Computed values

According to hybrid DFT (HSE06), SrSnHfTiO6 (F-43m, No. 216) has a computed smallest direct gap of 4.110 eV. At the DFT-PBE level, In2Al2BAs5 (Cm, No. 8) (-3% biaxial strain in the (001) plane, other dimensions held) shows a computed smallest direct gap of 0.428 eV. At the hybrid DFT (HSE06) level, a 2D slab of bismuth chloride (-0.8% uniaxial strain in its plane, at right angles to a shortest lattice vector) shows a computed smallest direct gap of 4.315 eV. Experimentally, unstrained SiO2 (P42/mnm) has an optical gap of 8.75 eV (single crystal, 290 K, optical absorption threshold). At the DFT-PBEsol level, silica (C222_1, No. 20) (+2% uniaxial strain along [001]) shows a computed smallest direct gap of 5.548 eV. Experiment gives TlBiS2 (R-3m) at ambient pressure a band gap of 0.4 eV. According to PBE0@PBE, thallium bismuth sulfide (R-3m, No. 166) (at 1 GPa) has a computed smallest direct gap of 1.300 eV. At the WC level, O3-NaCoO2 (R-3m) (+1% uniaxial strain along [1-100]) shows a computed smallest direct gap of 0.823 eV. Experimentally, ZrTiO4 (alloy, Pbcn) has a band gap of 3.65 eV (diffuse reflectance at room temperature). According to DFT (r2SCAN), zirconium titanate (P-4m2, No. 115) has a computed smallest direct gap of 2.878 eV. At the r²SCAN+D3(BJ) level, defect chalcopyrite cadmium gallium telluride (+3.6% biaxial strain in the (001) plane) shows a computed smallest direct gap of 1.528 eV. According to B3LYP, SnGeSi4O12 (C2, No. 5) has a computed smallest direct gap of 5.960 eV. According to HSE06@PBE, Na3LiS4 (P-3m1, No. 164) (-2.4% biaxial strain in the (0001) plane) has a computed smallest direct gap of 2.271 eV. At the hybrid DFT (HSE06) level, Ba2Sc4HfZrO12 (Pm, No. 6) (at 4 GPa) shows a computed smallest direct gap of 5.332 eV. At the hybrid DFT (HSE06) level, CuInPI (I212121) (remark: doubtful: the step to a band edge, which was taken from another method's bands, may not hold here) shows a computed smallest direct gap of 1.103 eV. At the DFT (LDA) level, a 2D slab of Mo2Te3S (+2.4% biaxial strain in its plane) shows a computed smallest direct gap of 1.069 eV. According to hybrid DFT (HSE06), YGaN2 (P3m1, No. 156) has a computed smallest direct gap of 2.162 eV. According to HSE06@PBE, GaAlN2 (P3m1, No. 156) (-3% biaxial strain in the (0001) plane) has a computed smallest direct gap of 3.958 eV. In the lab, C (Fd-3m) shows a smallest direct gap of 7.3 eV (diamond, 298 K). According to HSE03, cubic diamond (carbon) has a computed smallest direct gap of 6.775 eV.